- RbCl₃ (R3̄m), Cl-site Br (4-fold site), site fraction 1/24: PBEsol calculated largest spacing between adjacent energy levels near the Fermi level 2.493 eV, calculated occupied-unoccupied gap 2.493 eV
- Al₂CuSe₃I (Cm): mBEEF CBM effective mass 0.22 m₀
- GaZnTiZr (I4̄m2): r²SCAN+D3(BJ)-ATM mean density of states in a window of roughly ±0.2 eV centred on E_F 0.735 states/eV per atom, average electron speed at the Fermi level 3.231 10⁵ m/s
- Mo₂S₃Te (C2/m), two-dimensional crystal, 3-layer stack: HSE06+D3 calculated band gap E_g 1.25 eV
- Zn₂CdBeS₄ (Cm), S-site P (site 1 of 8), site fraction 1/16: TM (remark: doubtful: it includes the strain energy of another functional's geometry) substitutional energy 2.21 eV
- PtCo₂Fe₃ (P3̄m1): PBEsol (remark: without LO-TO splitting) highest-frequency Γ mode without LO–TO splitting 283 cm^-1
- Bi₂MgBa₂ (Cmc2₁), (100)-oriented surface, 7.5 Å slab: r²SCAN+D4+SOC (remark: doubtful: it includes the strain energy of another functional's geometry) γ_surf 0.72 J m-2
- Sc6As3PS2 (C2/m), neutral S-on-As antisite (site 1 of 2), 36-atom cell: r2SCAN average outward relaxation of the first-neighbor shell around the defect 0.001 Å, displacement d_max of the most displaced host atom 0.016 Å
- Tb₂Ba₃O₅Cl₂ (I4/mmm): HSE06 calculated occupied-unoccupied gap 3.517 eV, largest atomic spin magnetic moment 5.854 Bohr magnetons
- Ir₉Ti₂Sc (P4/mmm): LDA (remark: doubtful: it includes the strain energy of another functional's geometry) formation energy from the elements -0.68 eV/atom
- InCdPS (R3m): HSE06 volume per atom 25.6 Å3/atom
- SrCa4Mg, (110) film, about 8 Å thick (on the ordered crystal's own axes), with Ba for the outermost Ca: HSE06 calculated band gap E_g 0.00 eV
- SnSi₈C (Cm): PET-MAD-S 1.6 (machine-learned potential) Voigt–Reuss–Hill shear modulus 58.10 GPa, Young's modulus (Voigt–Reuss–Hill average) 144.1 GPa, Poisson's ratio (Voigt–Reuss–Hill average) 0.240, Vickers hardness H_V from an empirical formula 8.772 GPa, polycrystalline longitudinal sound velocity 7.397 km/s, isotropic aggregate V_S 4.328 km/s
- TaZrC (C2/m), (110)-oriented surface, 9.1 Å slab: HSE06 E_vac − E_F 2.85 eV
- 4H-CrBaO₃ (P6₃/mmc): PBEsol (remark: not the ground state) a-axis length 5.599 Å, c lattice constant 9.157 Å [expt.: a = 5.666, c = 9.412 Å (4-layer polytype, 295 K, synchrotron powder X-ray diffraction)]
- TaZr₂Ge₆ (C222): WC calculated band gap E_g 0.00 eV